Computed values

Po (space group R-3m, #166)
functional: PET-MAD-S 1.6 (machine-learned potential)
polycrystalline shear modulus in the Voigt-Reuss-Hill approximation: 7.44 GPa
Young's modulus E in the Hill approximation: 21.12 GPa
C$_{11}$: 58.69 GPa
C$_{12}$: 36.06 GPa
C$_{13}$: 43.60 GPa
C$_{33}$: 43.01 GPa

HgS (space group R3m, #160)
functional: hybrid DFT (HSE06)
cell volume per atom: 26.0 Å³/atom
measured: HgS (F-43m): volume 25.05 Å³/atom (diffraction)

In$_2$SiO (space group I-42d, #122)
functional: TPSS
calculated band gap E$_g$: 0.00 eV

Cd$_2$PtO$_4$ (space group Cmmm, #65)
functional: DFT (PBEsol)
remark: without LO-TO splitting
maximum zone-center phonon frequency (no LO-TO splitting): 556 cm^-1

Fr$_2$KInCl$_6$ (space group Fm-3m, #225)
functional: AK13
effective mass of electrons: 1.42 m₀

Ga3Sc2In2N7 (space group I4/mmm)
functional: PET-OMat-S (machine-learned potential)
lowest zone-center optical phonon frequency (negative if imaginary): -179.2 cm^-1

KMg4PAs2 (space group P4/mmm), at 4 GPa
functional: hybrid DFT (HSE06)
calculated band gap E$_g$: 1.50 eV

HfTi$_3$CrC$_5$ (space group R3m, #160)
functional: DFT (PBEsol)
E$_f$: -0.70 eV/atom

MnFe$_2$Al$_4$ (space group R-3m, #166)
functional: DFT (LDA)
net magnetic moment μ: 0.68 Bohr magnetons per atom

rock-salt SnSe (space group Fm-3m, #225)
functional: WC
remark: doubtful: it includes the strain energy of another functional's geometry
energy per atom referenced to the I4/mmm structure: -58.23 meV atom⁻¹

CsKNa$_2$Zn$_4$P$_4$ (space group I4mm, #107)
functional: DFT (PBEsol)
cell volume per atom: 22.5 Å³/atom

Rb$_2$CdSnTe$_4$ (space group I-42m, #121)
functional: PET-OMAD-S+D3(BJ) (machine-learned potential)
E$_f$: -0.62 eV/atom

LaCoAs (space group I4$_1$md, #109)
functional: OFR2
E$_f$: -0.93 eV/atom

Ba$_2$SrCu$_3$As$_3$ (space group R32, #155), -0.5% uniaxial deformation along [11-20]
functional: hybrid DFT (HSE06)
remark: doubtful
calculated min. direct gap: 0.589 eV

Sc$_2$TeS (space group R3m, #160), biaxial ε$_∥$ = -1%, (10-10) plane
functional: PET-OMat-S (machine-learned potential)
E$_{strained}$ − E$_{unstrained}$: 2.165 meV atom⁻¹
average in-plane normal stress (+ tensile, − compressive): -1.669 GPa

Sc$_3$S$_2$ (space group R-3m, #166), biaxial ε$_∥$ = -4.5%, (10-10) plane
functional: DFT (r2SCAN)
E$_{strained}$ − E$_{unstrained}$: 48.58 meV atom⁻¹
average in-plane normal stress (+ tensile, − compressive): -8.729 GPa

Cd$_2$ZnS$_2$Se (space group P3m1, #156), pressure: 3 GPa
functional: DFT (PBEsol)
remark: without LO-TO splitting
maximum zone-center phonon frequency (no LO-TO splitting): 320 cm^-1

Hg$_2$PbSiP$_4$ (space group I-4, #82)
functional: hybrid DFT (HSE06)
effective mass of electrons: 0.05 m₀

Bi$_2$O$_2$Se (space group I4/mmm, #139), -1.5% uniaxial deformation along [100]
functional: LAK
remark: doubtful: the result may have an error that comes from the set-up or the analysis
effective mass of electrons: 0.20 m₀
measured: unstrained Bi2O2Se (I4/mmm): electron mass 0.37 m_e (along c)

LuScTa2O8 (space group P2), +1.5% biaxial strain in the (100) plane
functional: DFT (r2SCAN)
effective mass of electrons: 1.83 m₀

Cr$_5$Co (space group Cmmm, #65)
functional: PET-OMat-S (machine-learned potential)
bulk modulus: 194 GPa

AuPbSeF (space group P4/nmm, #129), in the unit cell of AgPbSeF
functional: DFT (r2SCAN)
C$_{13}$: 54.99 GPa
C$_{33}$: 72.33 GPa
C$_{44}$: 21.07 GPa
Poisson's ratio (Hill): 0.360
polycrystalline longitudinal sound velocity: 3.004 km/s
speed of sound (shear waves, polycrystal): 1.404 km/s

MgLa$_2$CoCd (space group P4/mmm, #123)
functional: SCAN
remark: doubtful: it includes the strain energy of another functional's geometry
E$_f$: -0.18 eV/atom

PdCu$_2$Al$_3$ (space group P4/mmm, #123), biaxial ε$_∥$ = -0.8%, (001) plane
functional: DFT (LDA)
density of states within about 0.2 eV of the Fermi energy: 0.232 states/eV per atom